{"compound": "PbCdSnS3", "space_group": "P3m1", "system": "(11-20) surface, 6.0 Å film", "method": "HSE", "electron affinity χ [eV]": 4.0}
{"compound": "Au3Bi2Sb", "system": "slab cut parallel to the (100) plane, about 14 Å thick ({11-20} on the underlying hexagonal axes)", "method": "HSE", "calculated bandgap [eV]": 0.0}
{"compound": "trigonal ordered Ga0.875Al0.125N", "space_group": "P3m1", "method": "r²SCAN", "calculated max. energy gap near EF [eV]": 2.524, "calculated energy gap between occupied and unoccupied states [eV]": 2.524}
{"compound": "orthorhombic CoNiPt2", "space_group": "Pmm2", "method": "GGA-PBEsol", "cell volume per atom [Å^3/atom]": 13}
{"compound": "rhombohedral ordered Si0.5Ge0.25Sn0.25", "space_group": "R3m", "system": "V_Ge⁰ (site 1 of 2), 32-atom cell, from the pure elements", "method": "HSE", "remark": "doubtful: it includes the strain energy of another functional's geometry", "formation energy [eV]": 2.2}
{"compound": "(110)-oriented tetragonal CoNi4 surface", "space_group": "I4/m", "system": "3.9 Å film", "method": "GGA-PBEsol", "E_surf [J/m^2]": 2.9}
{"compound": "rhombohedral ordered Sn0.5Ge0.5", "space_group": "R3m", "system": "V_Ge⁰ (site 1 of 4), 32-atom cell, Sn-rich", "method": "rSCAN", "remark": "doubtful: it includes the strain energy of another functional's geometry", "formation energy [eV]": 1.9}
{"compound": "(110)-oriented tetragonal ordered TlBr0.8I0.2 surface", "space_group": "I4/mmm", "system": "6.6 Å film", "method": "GGA-PBEsol", "electron affinity χ [eV]": 2.6}
{"compound": "(110)-oriented monoclinic Ge2Pt4Sr3 surface", "space_group": "C2/m", "system": "7.9 Å film", "method": "HSEsol", "work function Φ [eV]": 3.2}
{"compound": "AuAgF5", "space_group": "C2/c", "system": "Cd substituting for Ag, 1 in 4", "method": "LDA", "remark": "doubtful: it includes the strain energy of another functional's geometry", "substitution energy E_sub [eV]": -3.0}
{"compound": "PbPdO2", "space_group": "Imma", "system": "neutral Pd vacancy, 32-atom cell, from the pure elements", "method": "r²SCAN", "formation energy [eV]": 2.0}
{"compound": "orthorhombic ClF3PdRb2", "space_group": "Amm2", "method": "vdW-DF3-opt1", "remark": "doubtful", "reciprocal of the direction-averaged inverse hole effective mass [m0]": 2.218}
{"compound": "(010)-oriented monoclinic Pb6Se5 surface", "space_group": "C2/m", "system": "6.3 Å film", "method": "GGA-PBEsol", "E_surf [J/m^2]": 0.5}
{"compound": "(001)-oriented tetragonal Au2Y surface", "space_group": "I4/mmm", "system": "4.5 Å film", "method": "r²SCAN", "work function Φ [eV]": 4.4}
{"compound": "rhombohedral Br6Ga2Pb", "space_group": "R3", "system": "Cu_i⁰, 36-atom cell", "method": "r2SCAN+D3(BJ)", "calculated max. energy gap near EF [eV]": 1.863, "calculated energy gap between occupied and unoccupied states [eV]": 0.000}
{"compound": "trigonal ordered Hf0.8Zr0.2S1.6Te0.4", "space_group": "P3m1", "system": "Se_S (site 2 of 8), 1 in 24", "method": "rVV10", "substitution energy E_sub [eV]": 0.6}
{"compound": "Ba2Au2SnAs", "space_group": "P-6m2", "system": "Ge substituting for As, 1 in 4", "method": "LDA", "density of states within about 0.4 eV of the Fermi energy [states/eV per atom]": 0.552}
{"compound": "(100)-oriented monoclinic Fe2Ni3Pt2 surface", "space_group": "C2/m", "system": "12.2 Å film", "method": "BEEF-vdW", "remark": "doubtful: it includes the strain energy of another functional's geometry", "E_surf [J/m^2]": 2.2}
{"compound": "hexagonal Al5W", "space_group": "P6322", "system": "Hf_W, 1 in 6", "method": "AM05", "remark": "doubtful: it includes the strain energy of another functional's geometry", "substitution energy E_sub [eV]": 0.0}
{"compound": "La2Pd4InSi3", "space_group": "P-4m2", "system": "Pt substituting for Pd (site 3 of 3), 1 in 16", "method": "GGA-PBEsol", "substitution energy E_sub [eV]": -0.5}
{"compound": "cadmium germanium phosphide chalcopyrite", "method": "r²SCAN", "length of lattice vector a [Å]": 5.765, "unit-cell edge length c [Å]": 10.82, "measured": "a = 5.741, c = 10.775 Å"}
{"compound": "triclinic AuF12Sb2", "space_group": "P-1", "system": "V_F⁰ (site 3 of 6), 30-atom cell, from the pure elements", "method": "LDA", "remark": "doubtful: it includes the strain energy of another functional's geometry", "formation energy [eV]": 2.8}
{"compound": "orthorhombic nickel monosilicide", "space_group": "Pmmn", "system": "Mo_Ni, 1 in 16", "method": "GGA-PBEsol", "density of states within about 0.4 eV of the Fermi energy [states/eV per atom]": 0.262}
{"compound": "Fe2PdNi6", "space_group": "C2/m", "system": "(001) surface, 14.3 Å film", "method": "HSE", "calculated bandgap [eV]": 0.0}